Compound, Space group, System, Method, Remark, Result, observed
Bi2Ga2Ca, P63/mmc, -, DFT-PBEsol, -, density of states within about 0.2 eV of the Fermi level 0.076 states/eV per atom; shear modulus (Hill average) 22.20 GPa; Young's modulus (Hill average) 56.35 GPa; elastic constant C11 73.59 GPa; elastic constant C12 29.14 GPa; elastic constant C13 24.88 GPa, -
FeZrSi, P4/nmm, -, optB88-vdW, doubtful: it includes the strain energy of another functional's geometry, formation energy -0.71 eV per atom, -
AlGaIr4Ni2, P4/mmm, -, DFT (LDA), doubtful, lowest optical phonon at the zone centre (negative if imaginary) 42.80 cm⁻¹, -
In4Al2N3As3, P3m1, -, DFT-PBEsol, -, volume 19.5 Å³ per atom, -
TiAg, Pm-3m, -, r²SCAN+SOC, doubtful, net magnetic moment 0.63 μB per atom, -
GaAlCu3NiHf2, P3m1, +1.5% isotropic strain within the (0001) plane, PET-OMat-S (machine-learned potential), -, "energy relative to the unstrained cell 5.346 meV/atom; mean in-plane stress, positive in tension 3.769 GPa", -
SnIn2Cu4Sb, Pm, -, DFT-PBEsol, -, density of states within about 0.2 eV of the Fermi level 0.339 states/eV per atom, -
dinickel germanide, P63/mmc, -, PBEsol+DMFT, -, largest lasting moment of a d shell in the paramagnet 0.084 μB; largest instantaneous moment of a d shell 0.995 μB; mass enhancement of the quasiparticles 1.361, -
LiO2, P42/mnm, -, DFT-HSE06, -, volume 10.1 Å³ per atom, LiO2 (Fm-3m): volume = 8.59 Å³/atom (diffraction)
Ta4Sb2AsP, P-3m1, -, DFT-PBEsol, -, computed band gap 0.00 eV, -
C12H9NOS2, P21/c, -, DFT (LDA), doubtful, mean electron effective mass 3.82 electron masses, -
Co5Pt4, I4/mmm, -, DFT-r2SCAN, -, lattice constant a 7.861 Å; lattice constant c 3.797 Å; density 15.21 g/cm³; mean distance to the nearest neighbour 2.494 Å, -
Fe10WCr, Cm, -, DFT-r2SCAN, doubtful: it includes the strain energy of another functional's geometry, formation energy 0.65 eV per atom, -
manganese aluminium boride MAB phase, -, -1.2% isotropic strain within the (100) plane, DFT (LDA), -, density of states within about 0.2 eV of the Fermi level 0.664 states/eV per atom; largest spin moment on one atom 0.000 μB, "unstrained Mn2AlB2 (Cmmm): ordered moment = 0.71 μB (for Mn, at 1.6 K, by neutron diffraction)"
AgW, Pm-3m, at 6 GPa, EAM (force field), without LO-TO splitting, highest zone-center phonon frequency 200 cm⁻¹, -
C18H10Cl2N2O4, P21/c, -, PBEsol+D3, -, computed band gap 0.00 eV, -
vanadium digermanide, P6222, +2.4% isotropic strain within the (11-20) plane, MACE-MPA-0 (machine-learned potential), -, volume 15.1 Å³ per atom, -
Rh3Ti2Y2, R-3m, -, MACE-MPA-0 (machine-learned potential), -, formation energy -0.67 eV per atom, -
C18H4Cl4As4S4, P-1, "under uniaxial strain of +3% in the [001] direction, other dimensions fixed", HSE06+D3(BJ), doubtful, mean electron effective mass 3.12 electron masses, -
antimony(III) selenide, P-3m1, -, r²SCAN+D3(BJ), -, elastic constant C33 40.64 GPa; elastic constant C44 9.84 GPa; Poisson's ratio (Hill average) 0.286, -
Al2Nb3, P4/mbm, -, MS2, -, density of states within about 0.2 eV of the Fermi level 0.394 states/eV per atom, -
PdO2F2, P-1, -, PBEsol+DMFT, -, largest lasting moment of a d shell in the paramagnet 0.000 μB; largest instantaneous moment of a d shell 1.157 μB, -
InPt4, Imma, -, DFT (LDA), doubtful: it includes the strain energy of another functional's geometry, formation energy -0.23 eV per atom, -
MgCdSeTe, R3m, -, DFT-PBEsol, -, elastic Debye temperature 185.0 K, -